First-principles data

Task: estimate the PBE result for MgCdSe2 (space group R3m) (-1% biaxial strain in the (10-10) plane) (remark: doubtful).
Answer: mean electronic relative permittivity 5.917 and long-wavelength refractive index (mean over directions) 2.433

Task: estimate the PBEsol result for hcp Y (-1.2% (0001) biaxial strain).
Answer: density of states within about 0.2 eV of the Fermi level 1.971 states/eV per atom, energy relative to the unstrained cell 2.278 meV/atom and mean in-plane stress, positive in tension -1.000 GPa

Task: estimate the PBEsol result for NaNO2 (space group Imm2) (-3.6% biaxial strain in the (100) plane).
Answer: lattice constant a 3.695 Å, lattice constant b 5.223 Å, lattice constant c 5.321 Å, density 2.231 g/cm³, mean distance to the nearest neighbour 1.559 Å and shortest distance from O to its first shell of neighbours 1.266 Å
Experiment gives NaNO2 (Imm2) a = 3.518, b = 5.382, c = 5.535 Å (120 K, on the paper's own axes). Experiment gives unstrained NaNO2 (Imm2) a density of 2.164 g/cm³.

Q: What does PBEsol give for rhombohedral Li2Nb2O3Te3 (space group R3, rhombohedral)?
A: The volume is 18 Å³/atom.